Calculated properties

| Compound | Space group | System | experiment | Theory | Remark | Result |
|---|---|---|---|---|---|---|
| rock-salt TiC | Fm-3m | Cr substituting for Ti, 1 in 16 | - | HSE06 | - | density of states within about 0.4 eV of the Fermi level 0.218 states/eV per atom |
| MnCr2GeSe6 | R3, no. 146 | - | - | optPBE-vdW | - | density of states within about 0.4 eV of the Fermi level 0.369 states/eV per atom; spin polarisation near the Fermi level 50.75 %; largest spin moment on one atom 3.552 μB |
| Ta3NbMoS10 | Cm, no. 8 | chlorine-for-sulfur substitution (site 7 of 10), site fraction 1/30 | - | r²SCAN+SOC | doubtful: the average over energy may be far from the value at the Fermi level itself, and can even change the other way | density of states within about 0.4 eV of the Fermi level 0.489 states/eV per atom |
| Pt2CuZn | I4/mmm | - | - | HSE06 | - | density of states within about 0.4 eV of the Fermi level 0.266 states/eV per atom |
| LaSnSe | I4/mmm | neutral Se-on-Sn antisite, 30-atom cell | - | MVS | - | density of states within about 0.4 eV of the Fermi level 0.354 states/eV per atom |
| Hf6In2N | Fm-3m, no. 225 | neutral missing hafnium atom, cell size N_atoms = 36 | - | PBEsol | - | density of states within about 0.4 eV of the Fermi level 0.807 states/eV per atom |
| CaYZn4 | Immm | - | - | r²SCAN | - | density of states within about 0.4 eV of the Fermi level 0.565 states/eV per atom |
| Ti3Rh2In3 | P-62m, no. 189 | neutral indium on the titanium site, cell size N_atoms = 24 | - | r²SCAN+SOC | - | density of states within about 0.4 eV of the Fermi level 0.578 states/eV per atom |
| Ba4Nb3O10 | I4/mmm, no. 139 | neutral missing oxygen atom (site 2 of 4), cell size N_atoms = 34 | - | r²SCAN | - | density of states within about 0.4 eV of the Fermi level 0.326 states/eV per atom |
| V2CSi | P63/mmc, no. 194 | neutral missing silicon atom, cell size N_atoms = 32 | - | optB86b-vdW | - | density of states within about 0.4 eV of the Fermi level 0.603 states/eV per atom |
| Ti4P3 | I-43d, no. 220 | arsenic-for-phosphorus substitution, site fraction 1/12 | - | LDA | - | density of states within about 0.4 eV of the Fermi level 0.720 states/eV per atom |
| Pd3Pb | R-3m | - | - | AM05 | - | density of states within about 0.4 eV of the Fermi level 0.457 states/eV per atom |
| Y8Ge3TeSe4 | R-3m, no. 166 | neutral native yttrium interstitial, cell size N_atoms = 32 | - | PBEsol | - | density of states within about 0.4 eV of the Fermi level 0.333 states/eV per atom |
| Ti2SiN | P63/mmc, no. 194 | - | - | vdW-DF2 | - | density of states within about 0.4 eV of the Fermi level 0.462 states/eV per atom |
| MnCo2Ge | Fm-3m, no. 225 | - | ordered moment 3.25 μB (for Mn, XMCD) | mBEEF | - | density of states within about 0.4 eV of the Fermi level 0.352 states/eV per atom; spin polarisation near the Fermi level 71.86 %; largest spin moment on one atom 3.258 μB |
| Mg2Y | I41/amd, no. 141 | - | - | r²SCAN | - | density of states within about 0.4 eV of the Fermi level 0.842 states/eV per atom |